{"compound": "TbInSe2", "space_group": "R-3m, no. 166", "method": "DFT-r2SCAN", "bulk modulus B [GPa]": 41}
{"compound": "YAl(BO3)2", "space_group": "R-3, no. 148", "method": "DFT-r2SCAN", "bulk modulus B [GPa]": 182}
{"compound": "Cs2BeSiH6", "space_group": "P3m1, no. 156", "method": "DFT-r2SCAN", "bulk modulus B [GPa]": 9}
{"compound": "MoSn16Ge8Si7", "space_group": "P-4, no. 81", "method": "DFT-r2SCAN", "bulk modulus B [GPa]": 58}
{"compound": "CsBa11Th4Au24Zn8", "space_group": "Cmmm, no. 65", "method": "DFT-r2SCAN", "bulk modulus B [GPa]": 53}
{"compound": "CaP2O6", "space_group": "C2/c", "method": "r²SCAN+rVV10", "bulk modulus B [GPa]": 52}
{"compound": "orthorhombic dinickel germanide", "method": "DFT-r2SCAN", "bulk modulus B [GPa]": 185}
{"compound": "HgTiTeO6", "space_group": "Pna21, no. 33", "method": "DFT-r2SCAN", "bulk modulus B [GPa]": 104}
{"compound": "CrSb2O6", "space_group": "C2/c, no. 15", "method": "r²SCAN+U", "bulk modulus B [GPa]": 181}
{"compound": "α-hafnium nitride bromide", "method": "DFT-r2SCAN", "bulk modulus B [GPa]": 33}
{"compound": "Ba2Ru2Cu4P5", "space_group": "P4/mmm", "method": "DFT-r2SCAN", "bulk modulus B [GPa]": 89}
{"compound": "divanadium carbide (V2C)", "space_group": "P-3m1, no. 164", "method": "DFT-PBEsol", "bulk modulus B [GPa]": 235}
{"compound": "KCuSc2S4", "space_group": "R3m, no. 160", "method": "r²SCAN+rVV10", "bulk modulus B [GPa]": 70}
{"compound": "nickel(II) nitrate (Ni(NO3)2)", "space_group": "P-1, no. 2", "method": "r²SCAN+U+rVV10", "bulk modulus B [GPa]": 27}
{"compound": "arsenic tritelluride (As2Te3)", "space_group": "P21/c, no. 14", "lab value": "As2Te3 (C2/m): bulk modulus = 24 GPa (powder, high-pressure X-ray diffraction)", "method": "r²SCAN+D4", "bulk modulus B [GPa]": 18}
{"compound": "CsLiMg6(BF4)14", "space_group": "P-3, no. 147", "method": "DFT-r2SCAN", "bulk modulus B [GPa]": 4}
{"compound": "Zn2NiO4", "space_group": "Cmmm, no. 65", "method": "DFT-r2SCAN", "bulk modulus B [GPa]": 172}
{"compound": "LiMg2GaTe4", "space_group": "I-42m, no. 121", "method": "r²SCAN+rVV10", "bulk modulus B [GPa]": 34}
{"compound": "Hf6Pd7Al16", "space_group": "Fm-3m, no. 225", "method": "DFT-r2SCAN", "bulk modulus B [GPa]": 143}
{"compound": "L21 Cu2ZrAl", "method": "DFT-r2SCAN", "bulk modulus B [GPa]": 141}
{"compound": "cesium trivanadate (CsV3O8)", "space_group": "P21/m, no. 11", "method": "r²SCAN+rVV10", "bulk modulus B [GPa]": 39}
{"compound": "Lu2S3", "space_group": "Ia-3", "method": "DFT-r2SCAN", "bulk modulus B [GPa]": 73}
{"compound": "Pb7SnTe8", "space_group": "Fm-3m, no. 225", "method": "r²SCAN+rVV10", "bulk modulus B [GPa]": 45}
{"compound": "Zr2N2Te", "space_group": "P63/mmc", "method": "DFT-r2SCAN", "bulk modulus B [GPa]": 141}